GeSi3 (P3m1, No. 156) (under biaxial strain of +1.5% in the (0001) plane) was studied in GW (G0W0 from PBE), where its calculated minimum direct energy gap equals 0.932 eV.
VSi (Fm-3m, No. 225) was studied in r2SCAN meta-GGA, where its ΔH_f equals 0.02 eV/atom.
Within DFT (PBE), anatase TiO2 (I41/amd) is found to have a mean atomic volume of 11.7 A^3/atom. In the lab, it shows a volume of 12.01 Å³/atom (diffraction).
TaNbMo2Al12 (Pmmm, No. 47) was studied in r2SCAN meta-GGA, where its distance from molybdenum to the furthest atom in its first coordination sphere equals 2.870 angstrom.
Within DFT (PBE), LiRh4Au2Cd (Pmmm) is found to have a calculated energy band gap of 0.00 eV.
L12 Pt3Fe (Pm-3m, No. 221) was studied in DFT (PBEsol) (remark: not the ground state), where its density equals 18.56 g cm⁻³, its nearest-neighbor distance averaged over all atoms equals 2.727 angstrom, its unit cell dimension a equals 3.856 angstrom and its Pt-site bond length averaged over the 12 nearest neighbours equals 2.727 angstrom. In experiments on it, the density is 18.41 g/cm³ (isoferroplatinum, calculated from X-ray cell) and a = 3.88 Å (L1_2).
body-centered tetragonal ZnO was studied in DFT (PBEsol) (remark: without LO-TO splitting), where its top zone-centre optical mode equals 572 1/cm. As measured, ZnO (P63mc) has a highest zone-centre phonon of 552 cm⁻¹ (the silent B1 mode, at 10 K, by inelastic neutron scattering, on a single crystal).
Within DFT (PBEsol), NaLaHf2O6 (I-42m, No. 121) is found to have a calculated minimum direct energy gap of 4.093 eV.
Within WC, PdAuSn8 (C222) (remark: doubtful: it includes the strain energy of another functional's geometry) is found to have a ΔH_f of -0.18 eV/atom.
GaS (P-6m2, No. 187) (using the GaSe cell parameters) was studied in r2SCAN+D3(BJ), where its electron band mass equals 0.20 m₀.
Within PBE+U, Ba2FeGaF9 (P2_1, No. 4) is found to have a unit cell dimension a of 5.850 angstrom, a lattice parameter b of 7.657 angstrom, a lattice parameter c of 9.056 angstrom and an angle β between the conventional lattice vectors a and c of 91.80 degrees.
Sc7AlN8 (Fmm2) was studied in HSE06 hybrid DFT, where its calculated minimum direct energy gap equals 2.482 eV.
Ge2SbGaTe5 (P3m1, No. 156) (under biaxial strain of -1.5% in the (0001) plane) was studied in revPBE, where its electronic density of states near the Fermi level (within about 0.2 eV) equals 0.318 states/eV per atom.
Within rev-vdW-DF2, BaSrRu2O6 (Imm2, No. 44) (under an applied pressure of 10 GPa) is found to have an electronic density of states near the Fermi level (within about 0.2 eV) of 0.559 states/eV per atom, an electron spin polarization in an energy window around E_F of 0.90 % and a maximum local spin moment of 1.034 μ_B.
Within DFT (PBEsol), Y3Sc3InN7 (R3m, No. 160) (under biaxial strain of -1.5% in the (0001) plane) is found to have an E(ε) − E(0) of 7.965 meV atom⁻¹ and an avg. in-plane stress (+ = tension) of -6.628 GPa.
Ge2Ga2O5 (P-3m1) (at 0.5 GPa) was studied in GW (G0W0 from PBE), where its calculated energy band gap equals 1.04 eV.